Ge2H3Br2 [R3, no. 146] | r²SCAN+D4 | computed band gap: 3.08 eV
Zn3MnSe4 [P-43m, no. 215] | r²SCAN | computed band gap: 1.76 eV
RbSmSe2 [R-3m, no. 166] | GGA-PBE (remark: 4f levels left out) | computed band gap: 1.90 eV
Rb3CuAu2S3 [P2_1/m, no. 11] | r²SCAN+rVV10 | computed band gap: 2.00 eV
H4P3O2Cl7 [P1, no. 1] | r²SCAN+D4 | computed band gap: 3.57 eV
Cs2PdBr4 (cesium tetrabromopalladate(II)) [C2/m, no. 12] | HSE | computed band gap: 2.89 eV
PbSb2Te4 [R-3m, no. 166] | HSE | computed band gap: 0.41 eV
Pb2InF7 [Cm] | HSE | computed band gap: 5.02 eV
NaCo3CrS5 [R3m, no. 160] | r²SCAN | computed band gap: 0.30 eV
TlBa2NbO6 [R-3, no. 148] | an optimally tuned hybrid with spin-orbit coupling | computed band gap: 3.99 eV
IrSbP [P2_1/c, no. 14] | HSE | computed band gap: 1.45 eV
NaPbIF2 [P2_1/m, no. 11] | HSE06+D3 | computed band gap: 4.22 eV
Li4CuAlSe4 [P-42m, no. 111] | r²SCANh | computed band gap: 2.82 eV
LiBe(CO3)F [R3, no. 146] | HSE | computed band gap: 8.13 eV
Rb2AgRhCl6 [Fm-3m, no. 225] | r²SCAN+rVV10 | computed band gap: 1.03 eV
Tl2LaBr5 [Pbam, no. 55] | GGA-PBE | computed band gap: 2.69 eV
SrH2 (strontium hydride) [P6/mmm, no. 191] | HSEsol | computed band gap: 0.00 eV
Cu3Au2O6 [C2, no. 5] | HSE | computed band gap: 0.95 eV
Cs2KScF6 [Fm-3m] | HSE | computed band gap: 8.98 eV
BaZnOS (barium zinc oxysulfide) [Cmcm, no. 63] | HSE | computed band gap: 3.38 eV [experimental value: band gap 3.9 eV (powder, diffuse reflectance)]
Th2AsN2 [P-3m1, no. 164] | HSE | computed band gap: 0.00 eV
RbNaO [P4/nmm] | r²SCAN+rVV10 | computed band gap: 2.99 eV
NaBO2 (sodium metaborate) [P2_1/c, no. 14] | HSE | computed band gap: 6.85 eV
BeP2O6 (beryllium metaphosphate) [P6_222, no. 180] | HSE | computed band gap: 8.05 eV
KNbO3 (potassium niobate) [R-3, no. 148] | HSE | computed band gap: 5.50 eV
Sr2NbO3N [Cmc2_1, no. 36] | r²SCANh | computed band gap: 2.30 eV
ZrMn6Ga6 [Amm2, no. 38] | r²SCAN | computed band gap: 0.00 eV
betaII-lithium orthovanadate | DD-r²SCANH | computed band gap: 7.57 eV [experimental value: optical gap 3.87 eV (single crystal, UV-visible transmission edge)]
Ca2ZrTeO6 [R3, no. 146] | r²SCAN | computed band gap: 2.96 eV
W2O3Cl4 [Pnnm] | r²SCAN+rVV10 | computed band gap: 0.00 eV
ScBi [P63/mmc], no spin | r²SCAN | computed band gap: 0.00 eV
Tl4WO5 [Aea2, no. 41] | HSE | computed band gap: 2.38 eV